Computed values

1. TiZr₂N₃ [No. 164]: PET-OMAD-S (machine-learned potential) formation enthalpy -1.9 eV per atom
2. SrGeS2 [Pmc21]: r2SCAN+rVV10 (remark: doubtful: it includes the strain energy of another functional's geometry) formation enthalpy -1.4 eV per atom
3. SiCO₄ [No. 65]: SevenNet-l3i5+D3(BJ) (machine-learned potential) (remark: doubtful: it relaxed to a cell whose proportions differ from the given one's by over 8%) formation enthalpy -1.3 eV per atom
4. K₄Sb₂O₅ [No. 38], -1.2% axial strain in the [001] direction: PET-OMat-S (machine-learned potential) strain energy per atom 0.283 meV per atom, σ_uniaxial (tensile > 0) -0.358 GPa
5. HfTaSi [No. 38], -3% axial strain in the [010] direction: CHGNet 0.3.0 (machine-learned potential) volume per atom 17 Å3/atom
6. Zn₂InScO₅ [No. 194]: SevenNet-l3i5 (machine-learned potential) volume per atom 13 Å3/atom
7. MoReSn₂Se₈ [No. 156]: DFT (LDA) (remark: doubtful: it includes the strain energy of another functional's geometry) formation enthalpy -0.2 eV per atom
8. AlBSb₂ [No. 160], under biaxial strain of +1.5% in the (0001) plane: PET-MAD-S 1.6 (machine-learned potential) strain energy per atom 4.222 meV per atom, avg. in-plane stress (+ = tension) 1.870 GPa
9. ordered In₀.₅Ga₀.₅P₀.₅As₀.₅ [No. 25]: DFT-PBEsol (remark: without LO-TO splitting) top zone-centre optical mode 319 cm^-1
10. Ba₂ScTaO₆ [No. 25]: DFT (LDA) calculated band gap 1.1 eV; vs measured: Ba2ScTaO6 (Fm-3m): band gap 4.66 eV (powder, diffuse reflectance)
11. InGaO₃ [No. 148], [1-100] axis strained by -2.4%, remaining dimensions unchanged: DFT-PBEsol (remark: doubtful) hole effective mass mh* harmonically averaged over directions 1.440 m_0
12. ordered Sc₀.₅In₀.₅N [No. 59]: PET-OMat-S (machine-learned potential) incompressibility 177 GPa